According to PET-OMAD-S (machine-learned potential), Mg6Ga2N (Fm-3m, cubic) (remark: without LO-TO splitting) has a top optical phonon of 485 cm⁻¹. According to MACE-MPA-0 (machine-learned potential), Sr2Ca2Ru4SiGe3 (I4mm) (+1.6% biaxial strain in the (001) plane) has a lowest optical phonon at the zone centre (negative if imaginary) of 86.02 cm⁻¹. At the r²SCAN level, RhGa (Pm-3m, cubic) (on the lattice of CoGa) shows a density of states within about 0.2 eV of the Fermi level of 0.276 states/eV per atom and a mean Fermi velocity of 5.884 10⁵ m/s. According to PET-OMat-S (machine-learned potential), VPd3 (Pm-3m) (+0.75% uniaxial strain along [111]) (remark: not the ground state) has a lowest optical phonon at the zone centre (negative if imaginary) of 129.5 cm⁻¹. According to PBEsol, LaZnAsN (R3m, rhombohedral) has an elastic Debye temperature of 238.6 K. According to HSE06, Hf2NbV5S12 (P1, triclinic) (+2.4% biaxial strain in the (001) plane) has a volume of 20.5 Å³ per atom. According to r2SCAN+SOC, Ca2PdAl3 (R-3m, rhombohedral) has a density of states within about 0.2 eV of the Fermi level of 0.448 states/eV per atom. According to r2SCAN+D3(BJ), P (P2/m) has a volume of 19.9 Å³ per atom. Measurements on P (Cmce) find a volume of 19.03 Å³/atom (293 K, diffraction). At the r²SCAN level, NbCu2 (Immm, orthorhombic) (on the lattice of NbNi2) shows a density of states within about 0.2 eV of the Fermi level of 0.606 states/eV per atom and a mean Fermi velocity of 3.829 10⁵ m/s. According to r²SCAN, TiMo2Al (F-43m) has a density of states within about 0.2 eV of the Fermi level of 1.029 states/eV per atom, a mean Fermi velocity of 2.547 10⁵ m/s, a Drude plasma energy (mean over directions) of 3.676 eV and a resistivity times mean free path, ρλ (mean over directions) of 12.39 10⁻¹⁶ Ω m². According to AK13, PbAg2Se2 (P-3m1) has a theoretical band gap of 1.26 eV. According to HSE03, Ta3GeC (Cmcm, orthorhombic) has a density of states within about 0.2 eV of the Fermi level of 0.325 states/eV per atom. At the DD-r2SCANH level, Al3P2As (Imm2, orthorhombic) (-0.8% biaxial strain in the (001) plane) shows a theoretical smallest direct gap of 2.480 eV. According to rSCAN, InAl2P2As (Imm2, orthorhombic) (remark: doubtful: it includes the strain energy of another functional's geometry) has an energy of formation of -0.61 eV per atom. At the HSE06 level, LiCa2AgF6 (R3) shows a theoretical band gap of 5.24 eV. According to MS2, Cu2HgSiSe2S2 (Fmm2, orthorhombic) (remark: doubtful: it includes the strain energy of another functional's geometry) has an energy of formation of -0.29 eV per atom.